LDA run on ordered In0.5Ga0.5S [R3m], isolated sheet, 1 ML finished: cleavage energy = 0.2 J/m2
LDA run on (001)-oriented ordered Mg0.8Zn0.2O surface [Immm], d_slab = 14.8 Å finished: ionization potential = 4.9 eV
Buckingham (force field) run on (010)-oriented titanium(IV) oxide-II surface [Pbcn], d_slab = 8.2 Å finished: surface energy = 1.8 J/m2 [experimental value: TiO2 (rutile, P42/mnm): mean surface energy = 2.2 J/m² (anhydrous surface)]
GGA-PBE run on VCoSi [Pnma] finished: lattice constant a = 5.969 Å, lattice constant b = 3.563 Å, lattice constant c = 6.840 Å, density = 6.299 g/cm³, mean distance to the nearest neighbour = 2.340 Å, shortest distance between two atoms = 2.251 Å [experimental value: a = 5.954, b = 3.596, c = 6.856 Å (293 K, diffraction, on the paper's own axes)]
GGA-PBE run on (11-20)-oriented 2H-ScCuO2 surface [P63/mmc], d_slab = 8.1 Å finished: ionization potential = 4.2 eV
vdW-DF-C09 run on TiGeSi [Imm2] finished: density of states within about 0.2 eV of the Fermi level = 0.518 states/eV per atom, mean Fermi velocity = 5.747 10⁵ m/s
r²SCAN+rVV10 run on SnGe3 [R3m], (11-20) surface, 8.5 Å film, hydrogen-capped finished: ionization potential = 4.7 eV
PET-OMat-S (machine-learned potential) run on ordered Zn0.25Hg0.75S [P-43m] finished: volume = 25 Å³/atom